DFT results

With HISS, we obtain for SrLaAuSTe2 (Cmcm) a calculated smallest direct gap of 1.716 eV.
Calculations on yttrium(III) sulfide (R-3) (cell parameters taken from Sc2S3) with HSE06 yield a calculated smallest direct gap of 3.223 eV. Measurements on unstrained Y2S3 (monoclinic, P21/m) find a band gap of 2.58 eV.
Calculations on gallium(II) selenide (C2/m) with HSEsol yield a calculated smallest direct gap of 2.018 eV. In experiments on GaSe (2H epsilon layered hexagonal, P-6m2), the smallest direct gap is 2.02 eV (300 K, optical absorption).
Calculations on Ag2AlBSe4 (I-4) with HSE06 yield a calculated smallest direct gap of 2.405 eV.